Computed values

A15 V3Pd [Pm-3n] was studied in SOGGA, where its V/N equals 13.3 A^3/atom. In experiments on V3Pd (Pm-3n), the volume is 13.96 Å³/atom (diffraction).
Within PBEsol, ZrCd3 [Pm-3m] is found to have a V/N of 20.4 A^3/atom. Experiment gives ZrCd3 (P4/mmm) a volume of 20.99 Å³/atom (diffraction).
Cs2CaI2Cl2 [I4/mmm] was studied in WC, where its V/N equals 44.5 A^3/atom.
LiScTi2O6 [Pmc21] was studied in PBEsol, where its V/N equals 10.1 A^3/atom.
Within PET-OMat-S (machine-learned potential), VW2Pd12 [I4/m] is found to have a V/N of 15.0 A^3/atom.
Rh6CoPt2 [C2/m] was studied in MACE-MPA-0 (machine-learned potential), where its V/N equals 14.2 A^3/atom.
NbCo3NiAg [R3m] was studied in PET-OMat-S (machine-learned potential), where its V/N equals 12.8 A^3/atom.
Within SevenNet-l3i5 (machine-learned potential), ZrTiMo2C4 [C2/m] is found to have a V/N of 11.0 A^3/atom.
Within PBEsol, Zn5HgSe4Te2 [P31m] is found to have a V/N of 25.2 A^3/atom.
Within r2SCAN+rVV10, Ni6In2C [Fm-3m] is found to have a V/N of 11.7 A^3/atom.
Within PET-OMAD-S (machine-learned potential), Ge6SiC [R3m] is found to have a V/N of 19.5 A^3/atom.
BaAu2P4 [Fddd] was studied in PBEsol, where its V/N equals 21.9 A^3/atom. Measurements on it find a volume of 22.54 Å³/atom (293 K, diffraction).
bismuth diselenide (BiSe2) [P-1] was studied in rev-vdW-DF2, where its V/N equals 29.4 A^3/atom.
Within PBEsol, InGa2Sb3 [Cmc21] is found to have a V/N of 30.4 A^3/atom.
Pt5PbP [P4/mmm] was studied in PBEsol, where its V/N equals 16.2 A^3/atom.
Within r2SCAN+D3(BJ), Ta5S8 [C2/m] is found to have a V/N of 17.9 A^3/atom.
Ba6Al3GaGe2Si2 [P1] was studied in PBEsol, where its V/N equals 30.6 A^3/atom.
In3GaPSb3 [R3m] was studied in MACE-MPA-0 (machine-learned potential), where its V/N equals 32.0 A^3/atom.
Within optB88-vdW, Au3SnBi2 [Fmmm] is found to have a V/N of 25.9 A^3/atom.
Ta2Te8ICl [P1] was studied in PET-OMAD-S+D3(BJ) (machine-learned potential), where its V/N equals 26.9 A^3/atom.
Within PBEsol, ZrNi5Pt3 [Imm2] is found to have a V/N of 13.0 A^3/atom.
La3Pt2AuIn3 [P-62m] was studied in r2SCAN, where its V/N equals 24.4 A^3/atom.
Within MACE-MPA-0 (machine-learned potential), In2SbBi [I-42d] is found to have a V/N of 37.7 A^3/atom.
SnSO [P213] was studied in PBEsol, where its V/N equals 15.7 A^3/atom.
Within r2SCAN, Cs2AgBiI5Br [I4mm] is found to have a V/N of 43.4 A^3/atom.
FeCo2Ni [R3m] was studied in PBEsol, where its V/N equals 10.6 A^3/atom.
Within PET-MAD-S 1.6 (machine-learned potential), Ca5Ga [P4/mmm] is found to have a V/N of 36.5 A^3/atom.
BaMg2PNO8 [P3] was studied in MACE-MPA-0+D3(BJ) (machine-learned potential), where its V/N equals 14.7 A^3/atom.
TiMoAlC [P63mc] was studied in r2SCAN, where its V/N equals 13.4 A^3/atom.
platinum(II,IV) oxide (Pt3O4) [Pm-3n] was studied in r2SCAN, where its V/N equals 12.6 A^3/atom.
Within PBEsol, ZnCd3Te4 [P-43m] is found to have a V/N of 32.3 A^3/atom.
Within LDA, MoTe2 [P-6m2] is found to have a V/N of 24.5 A^3/atom. In experiments on MoTe2 (P63/mmc), the volume is 24.96 Å³/atom (diffraction).